DFT results

Sr2FeO3Cl [P4/nmm], spins ferromagnetic by r2SCAN => largest spin moment on one atom 3.924 μB [expt.: Sr2FeO3Cl (P4/nmm): ordered moment = 3.929 μB (for Fe, 4 K, neutron powder diffraction)]
strontium zirconate [Cmcm] by HSE06@PBE => calculated band gap 5.46 eV
WTeMo2O12 [P4], -0.75% biaxial strain in the (100) plane by r2SCAN => volume 13.0 Å³ per atom
Sn2SSe [Pmn21], -3% biaxial strain in the (010) plane by LDA => calculated band gap 0.00 eV
MoAg [Cmmm], +1.2% biaxial strain in the (010) plane by PBEsol (remark: doubtful) => longest distance from Ag to its first shell of neighbours 2.952 Å
BaSn2S3 [Cmcm] by PET-OMat-S (machine-learned potential) => lowest optical phonon at the zone centre (negative if imaginary) -149.7 cm⁻¹
Zn2STe [P-4m2] by PET-OMat-S (machine-learned potential) (remark: without LO-TO splitting) => highest zone-center phonon frequency 247 cm⁻¹
NbSi3C2Ge2 [P3m1], at 6 GPa by GFN1-xTB (tight binding) => density of states within about 0.2 eV of the Fermi level 0.643 states/eV per atom
ZrTiTe4, freestanding sheet, -1.5% biaxial strain in its plane by LDA => work function 5.05 eV
Mn2ZrSnO6 [R3] by PBE+U => largest spin moment on one atom 4.493 μB
indium monotelluride [P63/mmc] by PBE+D3(BJ) => lowest optical phonon at the zone centre (negative if imaginary) 17.61 cm⁻¹
Li3In [I4/mmm] by r2SCAN => density of states within about 0.2 eV of the Fermi level 0.358 states/eV per atom, mean Fermi velocity 7.359 10⁵ m/s
InSbSeTe2, freestanding sheet by MACE-MPA-0 (machine-learned potential) => lowest optical phonon at the zone centre (negative if imaginary) 33.57 cm⁻¹
Hf4Fe6CoGe6 [Im-3m] by PBE => net magnetic moment 0.29 μB per atom
Ba3Al2Si2 [Immm], +3% biaxial strain in the (100) plane, other dimensions held by MS2 => density of states within about 0.2 eV of the Fermi level 0.407 states/eV per atom
Ba2FeMoSe6 [I4/m], at 1.5 GPa by PBEsol (remark: doubtful) => calculated band gap 0.00 eV
Mn3Fe3GaBi [P-6m2], -3% uniaxial strain along [0001] by PBEsol => net magnetic moment 1.41 μB per atom
InPS2Te2 [C2] by PBE+D3(BJ) (remark: doubtful: the gap is so narrow that the bands may be inverted) => hole mass (harmonic mean over directions) 0.625 m_e
ferroelectric lithium tantalate, +1.5% uniaxial strain along [11-20] by PBE => mean electron effective mass 0.93 electron masses
WMo [Cmme], +1% biaxial strain in the (010) plane by EAM (force field) => energy relative to the unstrained cell 4.864 meV/atom, mean in-plane stress, positive in tension 4.841 GPa
ZrWN2 [P4/mmm], at 4.5 GPa by PBEsol => density of states within about 0.2 eV of the Fermi level 0.493 states/eV per atom, mean Fermi velocity 6.358 10⁵ m/s
WPtSe2Te2 [P2/m] by r2SCAN+rVV10 (remark: doubtful: it includes the strain energy of another functional's geometry) => formation energy -0.14 eV per atom
FeSi-type ruthenium monosilicide [P213] by SevenNet-l3i5 (machine-learned potential) => lowest optical phonon at the zone centre (negative if imaginary) 123.1 cm⁻¹
rock-salt strontium selenide by PET-OMAD-S (machine-learned potential) => volume 29.7 Å³ per atom [expt.: volume = 30.23 Å³/atom (diffraction)]